compound  symmetry  system  observed  functional  remark  result
Cd<sub>3</sub>HgSe<sub>2</sub>Te<sub>2</sub>  Pm  Cl<sub>Se</sub> (next to 3 Cd and 1 Hg), on 1 of 8 sublattice sites  -  DFT (PBEsol)  -  energy of substitution -0.09 eV
Zr2Co2Sn  Cmmm  (100) surface, 5.8 Å film  -  rev-vdW-DF2  -  DOS near E<sub>F</sub> (about ±0.2 eV) 0.950 states/eV per atom
CaMg5Cu2  Immm  (010) surface, 12.3 Å film  -  HSE06 hybrid DFT  doubtful  DOS near E<sub>F</sub> (about ±0.2 eV) 0.527 states/eV per atom
TaAu  P4/mmm  (101) facet, slab thickness = 11.8 Å  -  DFT-LDA  -  DOS near E<sub>F</sub> (about ±0.2 eV) 0.767 states/eV per atom
BaInAlTe<sub>4</sub>  P4/nbm  (101) facet, slab thickness = 8.1 Å  -  HISS+SOC  -  E<sub>vac</sub> − E<sub>VBM</sub> 5.79 eV
Sc3Zr  C2/m  -  -  r²SCAN+SOC  -  DOS near E<sub>F</sub> (about ±0.4 eV) 1.497 states/eV per atom
Ti<sub>3</sub>InN  Pm-3m  Sn<sub>Ti</sub>, 4.17% Sn substitution  -  r2SCAN meta-GGA  doubtful: the moment doesn't fit the electron count, so bands are partly filled on this k-mesh  total spin moment m<sub>s</sub> of the cell 9.262 Bohr magnetons; largest atomic spin magnetic moment 0.559 Bohr magnetons
Rb<sub>2</sub>VF<sub>2</sub>Br<sub>4</sub>  I4/mmm  -  -  r2SCAN meta-GGA  -  largest atomic spin magnetic moment 0.984 Bohr magnetons
La<sub>2</sub>Ni<sub>3</sub>PdAu<sub>3</sub>  Cm  -  -  MACE-MPA-0 (machine-learned potential)  doubtful: the cell and its end members may not have kept one structure  mixing energy relative to La<sub>2</sub>Ni<sub>3</sub>Pd<sub>4</sub> and La<sub>2</sub>Ni<sub>3</sub>Au<sub>4</sub> in the Fmmm structure -4.231 meV/atom
IrPdGe2  Pmn21  neutral Ge-on-Pd antisite, 32-atom cell, from the pure elements  -  r2SCAN meta-GGA  -  formation enthalpy 2.67 eV
Ti2NiAl3  -  (10-10) film, about 9 Å thick (on the ordered crystal's own axes), with Si for the outermost Al  -  WC  -  magnetic moment 0.20 Bohr magnetons per atom
SnGeIn4Se8  R3m  neutral In vacancy (4-fold site), 28-atom cell, from the pure elements  -  PET-OMAD-S (machine-learned potential)  -  formation enthalpy 0.51 eV
MgAu<sub>2</sub>O<sub>4</sub>  C2/c  Mg<sub>Au</sub>[0], calculated in a cell of 28 atoms  -  DFT (PBEsol)  doubtful: it relaxed to a cell whose proportions differ from the given one's by over 8%  total spin moment m<sub>s</sub> of the cell 0.602 Bohr magnetons; largest atomic spin magnetic moment 0.057 Bohr magnetons
Mg<sub>3</sub>Au<sub>12</sub>In  P4/mmm  V<sub>Au</sub>[0] (site 5 of 5), 32-site supercell, all Δμ = 0 relative to the elemental phases  -  r²SCAN-L  doubtful: it includes the strain energy of another functional's geometry  formation enthalpy 0.15 eV
Hf<sub>2</sub>NiC  Cmcm  (110) facet, slab thickness = 16.4 Å  -  r2SCAN meta-GGA  -  DOS near E<sub>F</sub> (about ±0.2 eV) 0.518 states/eV per atom
Ca<sub>2</sub>Ni  Cmcm  (001) facet, slab thickness = 6.0 Å  -  DFT-LDA  -  DOS near E<sub>F</sub> (about ±0.2 eV) 0.662 states/eV per atom
Mn3TeO8  C2/m  neutral O vacancy (site 1 of 3), 36-atom cell, from the pure elements  -  HSE06 hybrid DFT  not the ground state; doubtful: it includes the strain energy of another functional's geometry  formation enthalpy 2.35 eV
Ti<sub>3</sub>Se  I-4  -  -  SevenNet-l3i5 (machine-learned potential)  without LO-TO splitting  ω<sub>max</sub>(Γ) 261 1/cm
wolframite-type MgMoO<sub>4</sub>  -  Zr<sub>Mo</sub>, 25% Zr substitution  MgMoO4 (C2/m): optical gap 4.97 eV (the energy at which the edge's Urbach tails converge, from 100 to 500 K, by optical absorption, on a single crystal)  r²SCAN+D3(BJ)-ATM  doubtful  calculated maximum gap around the Fermi energy 2.147 eV
NiIn2  Fddd  (010) surface, 11.7 Å film  -  HSE12  -  DOS near E<sub>F</sub> (about ±0.2 eV) 0.313 states/eV per atom
NbSn  Cmcm  -  -  DFT (PBEsol)  -  mean atomic volume 20.1 Å³/atom
CaGa<sub>2</sub>SiN<sub>4</sub>  I-42m  -  -  DFT (PBEsol)  without LO-TO splitting  ω<sub>max</sub>(Γ) 819 1/cm
Ca<sub>2</sub>ScO<sub>3</sub>  Immm  -  -  HSE03  -  DOS near E<sub>F</sub> (about ±0.2 eV) 0.243 states/eV per atom
Mg<sub>2</sub>Cd<sub>3</sub>HgS<sub>6</sub>  Cm  V<sub>S</sub>[0] (next to 3 Cd and 1 Mg), calculated in a cell of 36 atoms  -  DD-r²SCANH  -  calculated maximum gap around the Fermi energy 3.080 eV; calculated energy gap between occupied and unoccupied states 3.080 eV
Ta<sub>2</sub>Sn<sub>3</sub>Se<sub>10</sub>  P-1  V<sub>Ta</sub>[0], calculated in a cell of 30 atoms  -  rVV10  -  DOS near E<sub>F</sub> (about ±0.4 eV) 0.356 states/eV per atom
Sr5Ag2In  Fmmm  Na substituting for Sr (9-fold site), 1 in 20  -  HSE06 hybrid DFT  -  energy of substitution 0.45 eV
CaAl<sub>2</sub>O<sub>4</sub>  P2<sub>1</sub>/m  Pt<sub>Al</sub> (site 2 of 2), 6.25% Pt substitution  -  EV93  -  calculated maximum gap around the Fermi energy 1.773 eV; calculated energy gap between occupied and unoccupied states 1.020 eV
Co3B2O6  Pnnm  -  -  r²SCAN+rVV10  not the ground state  largest atomic spin magnetic moment 2.661 Bohr magnetons
ZnVO<sub>3</sub>  P-1  -  -  r2SCAN meta-GGA  -  largest atomic spin magnetic moment 0.803 Bohr magnetons
TiIrCoGe  I-4m2  (100) facet, slab thickness = 5.8 Å  -  HISS  doubtful  work function φ 4.22 eV
Ta<sub>2</sub>Se<sub>3</sub>  P2<sub>1</sub>/m  -  -  PET-OMat-S (machine-learned potential)  -  E<sub>f</sub> -0.73 eV per atom
Nb<sub>3</sub>V<sub>2</sub>CN<sub>4</sub>  P3m1  Ta<sub>Nb</sub> (site 1 of 3), on 1 of 12 sublattice sites  -  DFT (PBEsol)  -  DOS near E<sub>F</sub> (about ±0.4 eV) 0.392 states/eV per atom